Simulation summary

Compound & Space group & lab value & Functional & Mean atomic volume [A^3/atom] \\
\hline
IrCr5 & No. 123 & - & r2SCAN & 13 \\
PtNi2 & No. 62 & - & r2SCAN & 12 \\
Cu2(SeO3)2·H2O & No. 14 & volume = 11.85 Å³/atom (diffraction) & r2SCAN & 12 \\
Zn & C2/m & Zn (P63/mmc): volume = 15.21 Å³/atom (diffraction) & r2SCAN & 14 \\
Al5Pt3Mg2 & No. 36 & - & r2SCAN & 17 \\
CrCsP2Se5S2 & No. 5 & - & r2SCAN+rVV10 & 27 \\
NpBeAcN3 & No. 11 & - & r2SCAN & 15 \\
Ga2SrCl8 & No. 13 & - & r2SCAN+rVV10 & 27 \\
TlPbScCl6 & P-31c & - & r2SCAN+rVV10 & 31 \\
CsTl2PuI6 & R3 & - & r2SCAN+U & 52 \\
RhCa3Si3 & No. 63 & - & r2SCAN & 21 \\
Sn2Al3AuLa3 & No. 189 & - & r2SCAN & 26 \\
AuNb2Ta8 & No. 12 & - & r2SCAN & 18 \\
SrCaLa2S4 & P2/m & - & r2SCAN+rVV10 & 25 \\
NbCa3N3 & No. 63 & - & r2SCAN & 17 \\
AlMnTa & No. 74 & - & r2SCAN & 15 \\
Ir2Ta3Ti3 & No. 155 & - & r2SCAN & 16 \\
RbMnTiCl6 & C2/c & - & r2SCAN+U+rVV10 & 29 \\
Rh2TiHfSb2 & No. 6 & - & r2SCAN & 20 \\
Ca2YAg & P4mm & - & r2SCAN & 32 \\
MgGaSn2 & P4/mmm & - & r2SCAN & 23 \\
Ir2SnNa2S6 & No. 12 & - & r2SCAN & 20 \\
Zn3PdY4 & No. 123 & - & r2SCAN & 22 \\
CsYBeTe3 & Cmcm & - & r2SCAN+rVV10 & 35 \\